vdW-DF-C09 gives WPtS<sub>4</sub> (P2/m) a calculated energy gap of 0.00 eV. Experimentally, PtAl (cubic chiral B20 (FeSi type), P213) has a band gap of 0 eV (metallic, no gap). HSE06 predicts that PtAl (P6<sub>3</sub>/mmc) has a calculated energy gap of 0.00 eV. PBEsol gives ordered Si<sub>0.5</sub>Sn<sub>0.5</sub> (P-3m1) (-1% uniaxial deformation along [11-20]) a total energy per atom referenced to zero strain of 0.885 meV atom⁻¹ and an applied uniaxial stress (σ > 0 for tension) of -1.049 GPa. PBEsol predicts that InBr (Cmcm) (-4.5% isotropic strain within the (010) plane) (remark: without LO-TO splitting) has a highest Γ-point phonon frequency of 96 1/cm.